DFT results

At the HISS level, monoclinic Zn2SrBa3S6 (Cm) shows a calculated band gap Eg of 3.43 eV. According to DD-r²SCANH, tetragonal germanium disulfide (I-42d) has a calculated lowest direct band-gap energy E_dir of 4.317 eV. According to r²SCAN+SOC, hexagonal Zn4AuTi (P6/mmm) (on the lattice of ZrAuZn4) has a DOS within ~0.2 eV of EF of 0.512 states/eV per atom. At the DFT (PBEsol) level, orthorhombic CuTa (Pnma) shows a volume per atom of 14.7 Å^3/atom. According to r2SCAN meta-GGA, zinc-blende CdS (F-43m) (+3% shear strain between [110] and [001]) has a mean distance to the closest neighbouring atom of 2.544 angstrom, a minimum distance from Cd to its nearest neighbors of 2.544 angstrom and a longest Cd–neighbour distance in the first coordination sphere of 2.552 angstrom. At the rVV10 level, rhombohedral ScGeSbTe4 (R3m) shows a volume per atom of 31.4 Å^3/atom. According to r2SCAN meta-GGA, YGe2 (I4/mmm) has a calculated band gap Eg of 0.00 eV. In the lab, YGe2 (phase not stated) shows a band gap of 0 eV (a metal, no gap). At the PET-OMAD-S (machine-learned potential) level, cubic AlB3N4 (P-43m) (-1.5% uniaxial strain along [111]) shows a strain-induced change in total energy of 3.355 meV/atom and a uniaxial stress (tension positive) of -10.35 GPa. At the DFT-LDA level, Sc3NiCu2 (Cmmm) (+3% biaxial strain in the (001) plane, other dimensions held) shows a DOS within ~0.2 eV of EF of 0.749 states/eV per atom. According to DFT (PBEsol), orthorhombic strontium zirconate (Imma) has a modulus of rigidity (Hill average) of 79.78 GPa, a Young's modulus (Voigt–Reuss–Hill average) of 205.1 GPa, a Poisson's ratio (Voigt–Reuss–Hill average) of 0.285, an aggregate compressional wave velocity VP of 6.963 km/s and a polycrystalline shear wave velocity of 3.817 km/s. In experiments on SrZrO3 (Pnma), the Poisson's ratio is 0.25. In experiments on SrZrO3 (perovskite, Pnma), the Young's modulus is 169.5 GPa (ceramic, pressureless sintered, nanoindentation). According to HSE06 hybrid DFT, YRuCu (Imma) (+2% biaxial strain in the (001) plane) has a calculated band gap Eg of 0.00 eV. At the HSE06 hybrid DFT level, MgTaPt2 (P4/mmm) (remark: doubtful: it includes the strain energy of another functional's geometry) shows an E_form of -0.87 eV/atom. At the PET-OMat-S (machine-learned potential) level, tetragonal SnPb7Se8 (P4/mmm) shows a C44 of 12.72 GPa, a Poisson's ratio (Voigt–Reuss–Hill average) of 0.277, an aggregate compressional wave velocity VP of 3.080 km/s, a polycrystalline shear wave velocity of 1.711 km/s and a Debye temperature from elastic constants of 183.1 K. At the DFT (PBEsol) level, orthorhombic Zn6Pt4ScY (Immm) shows an E_form of -0.70 eV/atom. At the B1WC level, monoclinic Mg6TeS4Se (Cm) shows a calculated band gap Eg of 3.78 eV. At the optPBE-vdW level, tetragonal Hg2AgBSe4 (I-4) (-0.8% biaxial strain in the (001) plane) shows a strain-induced change in total energy of 0.501 meV/atom and a mean in-plane stress σ∥ (positive = tensile) of -0.382 GPa. According to r2SCAN meta-GGA, tetragonal WTaTi2N4 (I4/mmm) has a DOS within ~0.2 eV of EF of 0.461 states/eV per atom. At the HSE06 hybrid DFT level, NbW (Imma) shows a volume per atom of 16.6 Å^3/atom. According to r2SCAN meta-GGA, tetragonal AlWNb (I4mm) (on the lattice of VWAl) has an in-plane ρ0 × λ (⊥ c) of 16.42 10⁻¹⁶ Ω m² and a ρ0λ along c of 11.92 10⁻¹⁶ Ω m². At the HSE06 hybrid DFT level, trigonal CoSrO2 (P3121) shows a largest local magnetic moment (spin contribution) of 2.549 μB. At the GFN1-xTB (tight binding) level, c-boron phosphide shows a calculated band gap Eg of 2.08 eV. Measurements on BP (F-43m) find a band gap of 2.0 eV (298 K). According to r2SCAN meta-GGA, tetragonal Li4OI2 (I4/mmm) has a me* of 0.63 m_0. At the DFT (PBEsol) level, GaSb (P42/mnm) shows an E_form of -0.04 eV/atom. Experiment gives GaSb (F-43m) a formation enthalpy of -41.9 kJ/mol, or -0.217 eV per atom. According to MACE-MPA-0 (machine-learned potential), orthorhombic Rh3TiSc2 (Cmmm) has an E_form of -0.93 eV/atom.